DFT results

## VW2Se6 (space group P-31m)
BEEF-vdW results
mean atomic volume: 22 A^3/atom

## cubic quadruple perovskite LaMn7O12, pressure: 4 GPa
HSE06 hybrid DFT results
largest local magnetic moment (spin contribution): 3.935 Bohr magnetons
measured: LaMn7O12 (monoclinic quadruple perovskite I2/m, C2/m) at ambient pressure: ordered moment 3.86 μB (for Mn, 1.5 K, neutron powder diffraction)

## LaBi2O4Cl (space group P4/mmm), -0.5% biaxial strain in the (001) plane
HISS results
me*: 0.30 mₑ

## LaFe2Pb (space group P63/mmc)
r2SCAN meta-GGA results
remark: doubtful
formation energy per atom: 0.2 eV per atom